Simulation summary

PBEsol gives a (100)-oriented ordered Hf$_{0.5}$Ti$_{0.5}$O$_{2}$ surface [No. 5] (9.7 Å thick film) a valence band maximum below the vacuum level of 7.7 eV. HSE03 gives a (11-20)-oriented ordered InP$_{0.5}$As$_{0.5}$ surface [No. 156] (6.4 Å thick film) a valence band maximum below the vacuum level of 5.6 eV. LDA gives a neutral N vacancy in MoN (molybdenum mononitride) [No. 194] (32-atom cell, Mo-rich growth conditions) (remark: doubtful: it includes the strain energy of another functional's geometry) a defect formation energy of 0.6 eV. vdW-DF-cx gives Ag2 Au3 In3 Pd4 [No. 44] a density of electronic states g(E) within roughly 0.4 eV on either side of the Fermi level of 0.344 states/eV per atom. PBE+D3(BJ) gives a Sb substitutional on Se in S1 Se1 Sn1 [No. 186] (+1.6% biaxial strain in the (0001) plane (indexed on the ordered cell), 1 in 8) a unit cell dimension a of 3.814 Å, a unit-cell parameter c of 11.39 Å, a mean distance between the dopant and its 3 nearest neighbours of 2.697 Å and a ΔV/V (per-atom volumes) of -1.289 %. PBEsol predicts that Ag substituting for Hf in TiHf2O6 [C222] (12.5% Ag) has a computed largest eigenvalue gap in the neighborhood of the Fermi level of 2.084 eV and a computed gap between the highest occupied and lowest unoccupied levels of 0.000 eV. PBE gives ordered Sc$_{0.125}$Ga$_{0.375}$Al$_{0.5}$N [No. 166] a density of 5.271 g/cm^3, a ⟨d$_{NN}$⟩ of 2.074 Å, a unit cell dimension a of 5.944 Å, a unit-cell parameter c of 14.64 Å, an average distance from Sc to its 6 nearest neighbors of 2.179 Å and an average distance from Ga to its 6 nearest neighbors of 2.141 Å. RPBE predicts that a 2D slab of Cr1 Ge1 Te3 has a magnetic moment per atom of 0.6 Bohr magnetons per atom. r2SCAN predicts that a 2D slab of S1 Se1 Ti1 (remark: doubtful: it includes the strain energy of another functional's geometry) has a mixing energy relative to isostructural TiS$_{2}$ and TiSe$_{2}$ sheets of -4.164 meV atom⁻¹. r2SCAN predicts that 4H diamond (carbon) [No. 194] has an atomic volume of 6 A^3/atom. Experimentally, C (Fd-3m) has a volume of 5.67 Å³/atom (293 K, diffraction). EAM (force field) predicts that TiAl (titanium monoaluminide) [No. 38] (remark: doubtful: it relaxed to a cell whose proportions differ from the given one's by over 8%) has an atomic volume of 17 A^3/atom. LDA gives a 2D slab of FeCl$_{2}$ (iron dichloride) [No. 166] (1-layer slab) a density of electronic states g(E) within roughly 0.2 eV on either side of the Fermi level of 0.822 states/eV per atom, an electron spin polarization in an energy window around E$_{F}$ of -100 % and a maximum local spin moment of 3.389 μB. SevenNet-l3i5+D3(BJ) (machine-learned potential) predicts that zinc-blende ZnS [No. 216] has an atomic volume of 19 A^3/atom. In experiments on it, the volume is 20.51 Å³/atom (diffraction). PBEsol gives a (10-10) surface slab of Sr (strontium) (t ≈ 11 Å, outermost Sr atoms replaced with Ba) a computed band-gap energy of 0.0 eV. PBEsol gives CsAsSe2 [P21/c] a unit cell dimension a of 6.990 Å, a length of lattice vector b of 14.70 Å and a unit-cell parameter c of 11.16 Å. PBE+D3 predicts that a 2D slab of rhombohedral diantimony triselenide [No. 166] (2 layers thick) has a cleavage energy of 0.4 J/m². revPBE+D3(BJ) predicts that Ag1 Br3 Cl3 In1 Rb2 [No. 42] has a formation energy from the elements of -1.5 eV atom⁻¹. PBEsol predicts that a (110)-oriented zinc-blende titanium(IV) carbide surface (8.3 Å thick film) has a valence band maximum below the vacuum level of 3.5 eV. TPSS gives a neutral Li interstitial in WO3 [Pm-3m] (32-atom cell, W-rich) (remark: doubtful: it includes the strain energy of another functional's geometry) a defect formation energy of -3.1 eV. PBEsol gives half-Heusler TiPtSn an atomic volume of 19 A^3/atom. In the lab, it shows a volume of 19.48 Å³/atom (diffraction). HSE06 gives a (10-10) surface slab of AlAs (aluminium arsenide) (t ≈ 14 Å, outermost As atoms replaced with P) a computed band-gap energy of 2.2 eV. PET-OMat-S (machine-learned potential) predicts that Co1 Cu1 Ni1 [No. 44] has a formation energy from the elements of 0.1 eV atom⁻¹. PET-MAD-S 1.6 (machine-learned potential) gives Mo1 N2 Zr1 [No. 187] a formation energy from the elements of -1.1 eV atom⁻¹. PET-MAD-S 1.6 (machine-learned potential) gives Si4C3Sn [P3m1] an atomic volume of 14 A^3/atom.